When keatite (SiO2) (+1.5% uniaxial strain parallel to [001]) is calculated with r2SCAN meta-GGA (remark: doubtful), the hole mass (harmonic mean over directions) is 2.873 m_e.
We ran HSE06 hybrid DFT on Be2SnGePAs3 [P1, #1] (under 0.5 GPa pressure) and found that its volume is 20.1 Å³ per atom.
When delta-Pd2Al3 (-1% uniaxial strain parallel to [1-100]) is calculated with r2SCAN meta-GGA, the mean transverse strain is 0.273 %.
When Pb2SeS [P4/mmm, #123] ((001) biaxial strain, ε = +0.75%) is calculated with TPSS, the volume is 28.5 Å³ per atom.
We ran v2-sregTM on CrSn2 intermetallic [P6222, #180] ((0001) biaxial strain, ε = +0.75%) and found that its density of states within about 0.2 eV of the Fermi level is 0.624 states/eV per atom, its spin polarisation near the Fermi level is 0.09 % and its largest spin moment on one atom is 2.939 μB.
When La2GaAl2Pb intermetallic [P-6m2, #187] is calculated with GGA-PBEsol, the density of states within about 0.2 eV of the Fermi level is 0.449 states/eV per atom.
Experiment gives AgInSe2 (I-42d) a volume of 27.27 Å³/atom (diffraction). We ran LAK on AgInSe2 [P42/m] and found that its volume is 35.5 Å³ per atom.
When Ca5Mg [C2/m] is calculated with HSE06 hybrid DFT (remark: doubtful: it relaxed to a cell whose proportions differ from the given one's by over 8%), the computed band gap is 0.00 eV.
We ran r2SCAN meta-GGA on W5TiNi2 intermetallic [P-4m2, #115] and found that its volume is 14.6 Å³ per atom.
We ran AM05 on Co5AlCu intermetallic [I4mm, #107] ((001) biaxial strain, ε = +1.6%) and found that its density of states within about 0.2 eV of the Fermi level is 1.119 states/eV per atom, its spin polarisation near the Fermi level is -62.46 % and its largest spin moment on one atom is 1.682 μB.
We ran HSE06 hybrid DFT on the calcium iron lead oxide Ca2FePbO6 [I4/m, #87] (remark: not the ground state) and found that its computed band gap is 0.00 eV.
When Zr3Co2Cu intermetallic [Cmmm, #65] is calculated with EAM (force field), the lowest optical phonon at the zone centre (negative if imaginary) is 55.24 cm⁻¹.
We ran r²SCAN+rVV10 on Ca2MnSbO6 [C2/m, #12] (+3.6% shear, axes [001] and [010]) (remark: not the ground state) and found that its hole mass (harmonic mean over directions) is 1.389 m_e, its largest spin moment on one atom is 3.398 μB, its energy relative to the unstrained cell is 3.825 meV/atom and its shear stress is 2.908 GPa.
When the nickel vanadium oxide Ni2V2O7 [C2/c, #15] is calculated with PBEsol0 (remark: not the ground state), the computed band gap is 4.04 eV.
We ran r2SCAN meta-GGA on PtPdNi3 intermetallic [Imm2, #44] and found that its net magnetic moment is 0.61 μB per atom.
In the lab, CrCl2 (distorted rutile, Pnnm) shows an ordered moment of 3.86 μB (for Cr). When CrCl2 [Cmc21] is calculated with rVV10 (remark: not the ground state; doubtful: two programs disagree under rVV10), the largest spin moment on one atom is 3.529 μB.
When Fe2Co5Ni intermetallic [I4/mmm, #139] is calculated with EAM (force field) (remark: without LO-TO splitting), the highest zone-center phonon frequency is 311 cm⁻¹.
When the gallium bismuth sulfide Ga2Bi2S5 [P-3m1, #164] is calculated with HSE06 hybrid DFT (remark: doubtful), the computed smallest direct gap is 0.474 eV.
When KCdCO3F [P-6m2, #187] is calculated with DFT-LDA (remark: doubtful), the hole mass (harmonic mean over directions) is 6.485 m_e.
When Ti3Pd5 intermetallic [P4/mmm, #123] (-1.2% uniaxial strain parallel to [100]) is calculated with HSE06 hybrid DFT, the density of states within about 0.2 eV of the Fermi level is 0.468 states/eV per atom, the energy relative to the unstrained cell is 0.347 meV/atom and the uniaxial stress, positive in tension is -0.519 GPa.
We ran PET-MAD-S 1.6 (machine-learned potential) on Y2TeS [P63/mmc, #194] and found that its bulk modulus is 71 GPa.
We ran vdW-DF3-opt1 on Ta2Au3 intermetallic [I4/mmm, #139] (-1% uniaxial strain parallel to [100]) and found that its density of states within about 0.2 eV of the Fermi level is 0.602 states/eV per atom.
We ran PET-OMAD-S (machine-learned potential) on Ba2Ag4Sn3Bi intermetallic [P-4m2, #115] and found that its formation energy is -0.41 eV per atom.
When BeZn2SeTe2 [Imm2, #44] is calculated with r2SCAN meta-GGA (remark: doubtful), the hole mass (harmonic mean over directions) is 0.296 m_e.
We ran DD-RSH-CAM on the yttrium tungsten oxide Y6WO12 [R-3, #148] (under 4 GPa pressure) and found that its onset of strong absorption (10 per μm) is 6.004 eV, its reflectance at 589 nm is 10.56 %, its refractive index at 589 nm is 1.963, its extinction coefficient at 589 nm is 0.000, its refractive index at 193 nm is 2.633 and its extinction coefficient at 193 nm is 0.695.
When antiferrodistortive SrTiO3 (+1.5% equibiaxial strain in (110), other strain components zero) is calculated with HSE06 hybrid DFT, the mean distance to the nearest neighbour is 2.117 Å, the shortest distance from O to its first shell of neighbours is 1.949 Å and the longest distance from O to its first shell of neighbours is 1.979 Å.
We ran MACE-MPA-0 (machine-learned potential) on the indium gallium nitride InGa6N7 [R3m, #160] and found that its shear modulus (Hill average) is 87.53 GPa, its Young's modulus (Hill average) is 219.4 GPa, its elastic constant C11 is 299.8 GPa, its elastic constant C12 is 87.67 GPa, its elastic constant C13 is 59.09 GPa and its elastic constant C33 is 321.8 GPa.
We ran GGA-PBEsol on MnFe3Pt intermetallic [I4mm, #107] (remark: doubtful) and found that its density of states within about 0.2 eV of the Fermi level is 1.117 states/eV per atom.
We ran HSE06 hybrid DFT on the thallium nickel aluminum fluoride TlNiAlF6 [P312, #149] ((0001) biaxial strain, ε = +1.2%) and found that its strain normal to the (0001) plane is -1.188 %.
We ran HSE06 hybrid DFT on RuCo3CuAl3 intermetallic [P4mm, #99] (remark: doubtful: it includes the strain energy of another functional's geometry) and found that its formation energy is -0.40 eV per atom.
When Pb2YSbO6 [Fm-3m] is calculated with GGA-PBEsol, the mean electron effective mass is 0.30 electron masses.
We ran N12 on ReAu3Cu [C2/c] (-1% biaxial strain in the (100) plane) and found that its net magnetic moment is 0.18 μB per atom.